Computed values

Ca2Ag3Au (R-3m, #166) / AM05 / volume per atom: 21 A^3/atom
NbReMo2Se8 (Pmm2) / DFT-LDA / electronic density of states near the Fermi level (within about 0.4 eV): 0.441 states/eV per atom
TaW5Mo2 (I4/mmm, #139) / EAM (force field) / elastic stiffness c44: 137.0 GPa / Poisson's ratio (Voigt–Reuss–Hill average): 0.291 / longitudinal sound speed in the polycrystalline material: 5.242 km s⁻¹ / transverse acoustic velocity vT in polycrystalline form: 2.843 km s⁻¹ / Debye temperature derived from elastic moduli: 374.2 K
Ga3AlP2N2 (Amm2) / DFT-LDA (remark: doubtful: it includes the strain energy of another functional's geometry) / E_form: -0.5 eV per atom
TaRu7 (P-6m2, #187) / GGA-PBEsol (remark: without LO-TO splitting) / highest optical phonon frequency at Γ: 267 cm⁻¹
Hf2TiPt9 (P-3m1) / GGA-PBEsol / longitudinal sound speed in the polycrystalline material: 4.697 km s⁻¹ / transverse acoustic velocity vT in polycrystalline form: 2.530 km s⁻¹ / Debye temperature derived from elastic moduli: 337.1 K
Cu2ZnSiSe2Te2 (C2, #5) / r2SCAN+rVV10 / volume per atom: 23 A^3/atom
Sc2RhZn (P4/mmm) / vdW-DF3-opt1 / volume per atom: 17 A^3/atom
K2InH5 (P4/mmm, #123) / evGW@r2SCAN / computed lowest direct bandgap: 4.281 eV
Ba2OsBiO6 (R-3, #148) / r²SCAN (remark: not the ground state) / computed band gap: 1.1 eV
Mn2FeAl3 (P4/mmm, #123) / DFT-LDA (remark: doubtful: it includes the strain energy of another functional's geometry) / E_form: -0.3 eV per atom
NaInCl4 (I-4, #82) / GGA-PBEsol / volume per atom: 33 A^3/atom
hcp Lu / GGA-PBEsol / (ρλ)_ab: 13.59 10⁻¹⁶ Ω m² / ρ × λ parallel to the c axis: 5.793 10⁻¹⁶ Ω m²
ScZrIn (I4mm, #107) / GGA-PBEsol / elastic stiffness c13: 79.49 GPa / elastic stiffness c33: 98.89 GPa / elastic stiffness c44: 87.09 GPa / direction-averaged ωp: 3.745 eV / ħω_p,ab: 4.261 eV / intraband plasma energy for polarisation parallel to the c axis: 2.401 eV
BeCdGeO4 (I-4, #82) / r2SCAN+D3(BJ) / mean high-frequency relative permittivity: 3.353 / direction-averaged n(0): 1.831 / optical birefringence (extraordinary minus ordinary): -0.043
Cs3Au2Br (Immm) / r²SCAN / hole effective mass mh* harmonically averaged over directions: 1.037 m_e
B2 PdCu (Pm-3m, #221), biaxially strained by -1.5% in the (111) plane, cell otherwise fixed / HSE / electronic density of states near the Fermi level (within about 0.2 eV): 0.220 states/eV per atom / average Fermi velocity: 8.874 10⁵ m/s / ΔE vs. the undeformed cell: 7.394 meV/atom / half-trace of the in-plane stress tensor (compression negative): -6.061 GPa
Zn5Ag (P4/mmm) / MACE-MPA-0 (machine-learned potential) (remark: doubtful: the cell is unstable against strain in DFT) / bulk modulus: 68 GPa
Ba3Lu4O9 (R-3, #148) / MACE-MPA-0 (machine-learned potential) / E_form: -3.4 eV per atom
Ti5NbC3N3 (P3m1) / SG4 / E_form: -1.3 eV per atom
CsKLi4LaAcAs4 (Cm, #8) / DFT-LDA / hole effective mass mh* harmonically averaged over directions: 0.349 m_e
NiB2 (Pmmn, #59) / HSE (remark: without LO-TO splitting) / highest optical phonon frequency at Γ: 935 cm⁻¹
Au3NbSe2Te2 (Cmm2, #35) / r²SCAN / E_form: -0.4 eV per atom
Ti2SiC (P4/mmm, #123) / MS1 / volume per atom: 13 A^3/atom
AlN (F-43m), -1.5% biaxial strain in the (001) plane / PET-OMat-S (machine-learned potential) / average κL at 300 K: 294.7 W m⁻¹ K⁻¹ / κL (⊥ c, 300 K): 289.8 W m⁻¹ K⁻¹ / lattice contribution to the c-axis thermal conductivity at 300 K: 304.6 W m⁻¹ K⁻¹ / direction-averaged lattice contribution to the thermal conductivity at 300 K with every element isotopically pure: 295.2 W m⁻¹ K⁻¹ [lab value: unstrained AlN (P63mc): thermal conductivity 180 W/(m K) (ceramic, sintered), thermal conductivity 285 W/(m K) (295 K); unstrained AlN (hexagonal, P63mc): thermal conductivity 285 W/(m K)]
monoclinic InSe (C2/m, #12) / r2SCAN+D3(BJ) / crystal density: 5.991 g cm⁻³ / mean nearest-neighbour (NN) spacing: 2.678 angstrom / unit cell dimension a: 11.73 angstrom / b: 4.104 angstrom / β (conventional cell): 110.3 ° / shortest distance between indium and a neighbouring atom: 2.678 angstrom [lab value: InSe (phase not stated): density 5.55 g/cm³]
SnGe2Si2 (Cm) / r²SCAN (remark: doubtful: the gap is so narrow that the bands may be inverted) / me*: 0.23 m_e
Ba2LaTaO6 (C2/m, #12), ε_biax = -1% in the (001) plane / evGW0@r2SCAN / computed band gap: 5.4 eV
scheelite-type AgIO4 / PET-OMat-S (machine-learned potential) / volume per atom: 15 A^3/atom [lab value: volume 14.51 Å³/atom (diffraction)]
HfNiSi4 (R-3m) / GGA-PBEsol / transverse acoustic velocity vT in polycrystalline form: 3.374 km s⁻¹ / Debye temperature derived from elastic moduli: 451.8 K
Hf4RhAg (P4/mmm, #123) / r²SCAN / E_form: -0.4 eV per atom
Ga5P2AsSb2 (R3m, #160) / MACE-MPA-0 (machine-learned potential) / bulk modulus: 60 GPa